Computed values

compound  symmetry  system  functional  remark  result  expt.
FeGa₂Ru  P4/mmm  pressure: 6 GPa  MACE-MPA-0 (machine-learned potential)  -  mean atomic volume 13 Å³ per atom  -
Mo₃S₇SeV  Cm  pressure: 4 GPa  GFN1-xTB (tight binding)  -  mean atomic volume 16 Å³ per atom  -
Cs₂LaTe₆YZn₂  C2/m  +1% uniaxial strain parallel to [001]  DFT-PBE  -  longest Zn bond length in the first coordination shell 2.792 Å; mean strain normal to the load axis -0.184 %  -
trilithium phosphate  Pnma  -  DFT (r2SCAN)  -  formation energy -2.7 eV per atom  Li3PO4 (phase not stated): formation enthalpy = -2095.8 kJ/mol, or -2.7152 eV/atom (298.15 K)
ZrTiSi2  P21/m  +3% biaxial strain in the (100) plane  DFT-PBEsol  -  DOS within ~0.2 eV of EF 0.296 states/eV per atom; elastic strain energy 26.41 meV/atom; half-trace of the in-plane stress tensor (compression negative) 8.348 GPa  -
BNbRu  P6̄2m  +1.5% uniaxial strain parallel to [112̄0]  DFT-PBE  -  lattice parameter along the a axis 6.321 Å; c-axis lattice parameter 3.203 Å; D_calc 9.132 g/cm3; ⟨dNN⟩ 2.361 Å; shortest bond length from Ru to its first coordination sphere 2.225 Å; longest Ru bond length in the first coordination shell 2.798 Å  -
NbVO5  Cm  at 8 GPa  DFT-PBEsol  -  lattice parameter along the a axis 12.16 Å; length of lattice vector b 3.649 Å; c-axis lattice parameter 3.877 Å; D_calc 4.320 g/cm3; ⟨dNN⟩ 1.761 Å; shortest bond length from O to its first coordination sphere 1.605 Å  -
Sn5Cd3O8  Cm  -  DFT (LDA)  doubtful: it includes the strain energy of another functional's geometry  formation energy -1.3 eV per atom  -
InN₂Sc  R3̄m  -  DFT-PBEsol  -  formation energy -0.9 eV per atom  -
simple cubic elemental antimony  -  pressure: 4 GPa  DFT-PBE  -  average band velocity magnitude at EF 16.37 10⁵ m/s  -
alpha-PbF2  Pnma  -  GLLB-SC  -  reciprocal of the direction-averaged inverse hole effective mass 2.229 m_e  -
BaO₈SrW₂  I4̄  (001) in-plane biaxial strain of +1.5%  DFT-PBEsol  -  calculated smallest valence-to-conduction band gap at the same k-point 4.463 eV  -
Pb₄Se₅Sn  I4/mmm  (001) in-plane biaxial strain of +1.2%  DFT-PBEsol  -  calculated band gap Eg 0.0 eV  -
scandium(III) oxide  R3̄c  -  DFT (LDA)  -  calculated smallest valence-to-conduction band gap at the same k-point 4.308 eV  Sc2O3 (bixbyite, Ia-3): band gap = 6.3 eV
Sb₂SnTe₄  -  two-dimensional (2D) nanosheet, +2% equibiaxial in-plane strain  rSCAN  -  EA 4.5 eV  -
cadmium metastannate  C2/m  -  DFT-PBE  -  mean atomic volume 15 Å³ per atom  -
rock-salt lead(II) selenide  -  (001) in-plane biaxial strain of -2%  DFT-PBEsol  without LO-TO splitting  maximum zone-center phonon frequency (no LO-TO splitting) 80 cm-1  unstrained PbSe (Fm-3m): zone-centre TO phonon = 44 cm⁻¹ (300 K)
Si3Ge5  Pm  -  DFT-PBE  -  formation energy 0.0 eV per atom  -
Mg₂SSe₆Si  -  two-dimensional (2D) nanosheet, -1.5% equibiaxial in-plane strain  DFT-PBE  doubtful: the cells may differ in a second way, such as a distortion that only some of them made, so their differences needn't come from the stated change  elastic strain energy 21.14 meV/atom; average in-plane stress (tensile positive) 1.613 N/m  -
Al₈Cu₂IrNi₅  Cmmm  (001) in-plane biaxial strain of +1%  DFT-PBEsol  -  DOS within ~0.4 eV of EF 0.362 states/eV per atom; elastic strain energy 2.464 meV/atom; half-trace of the in-plane stress tensor (compression negative) 3.125 GPa  -
N₆NbTi₅  C2/m  (001) in-plane biaxial strain of +3%  DFT-PBEsol  -  lattice parameter along the a axis 10.23 Å; length of lattice vector b 3.085 Å; c-axis lattice parameter 8.437 Å; D_calc 5.812 g/cm3; ⟨dNN⟩ 2.098 Å; shortest bond length from Nb to its first coordination sphere 2.153 Å  -
zinc(II) sulfide  P6₃/mmc  -  DFT-PBEsol  -  formation energy -0.5 eV per atom  ZnS (zinc blende, F-43m): formation enthalpy = -203 kJ/mol (298 K)
HfO2  P-3m1  -  PBE+D3(BJ)  -  D_calc 8.364 g/cm3; ⟨dNN⟩ 2.098 Å; lattice parameter along the a axis 3.227 Å; c-axis lattice parameter 4.633 Å; average O-site bond length (3 nearest neighbors) 2.098 Å  HfO2 (phase not stated): density = 10.2 g/cm³
BiIMgZn  P3m1  -  PBE+D3  -  formation energy -0.2 eV per atom  -
MoReS4  -  sheet  WC  -  vacuum work function 4.5 eV  -
N₄NbO₄Ta₃  Cm  -  PET-OMat-S (machine-learned potential)  -  Hill shear modulus 67.70 GPa; Hill Young's modulus EH 184.3 GPa; Voigt-Reuss-Hill Poisson ratio ν_VRH 0.361; longitudinal sound velocity vl (polycrystalline) 6.407 km/s; transverse sound velocity vt of the polycrystalline aggregate 2.990 km/s; Debye temperature from elastic constants 417.8 K  -
Ge₂N₄Si  Cc  under biaxial strain of +1.5% in the (001) plane, other dimensions fixed  DFT-PBEsol  -  calculated smallest valence-to-conduction band gap at the same k-point 2.336 eV  -
AlNi₂Sb  P4mm  -  DFT-PBEsol  -  calculated band gap Eg 0.0 eV  -
InGaSeS  P3m1  at 4 GPa  r²SCAN+D4  -  reciprocal of the direction-averaged inverse hole effective mass 0.292 m_e  -
Ca₂NbO₆Ru  P4/mmm  -  DFT-PBE  -  magnetization M 0.1 Bohr magnetons per atom  -
Rb2K2V5O12  P-3m1  -  PBE+U  -  mean atomic volume 13 Å³ per atom  -
LiRuSn₄  I4/mcm  -  SevenNet-l3i5 (machine-learned potential)  -  mean atomic volume 21 Å³ per atom  volume = 20.43 Å³/atom (diffraction)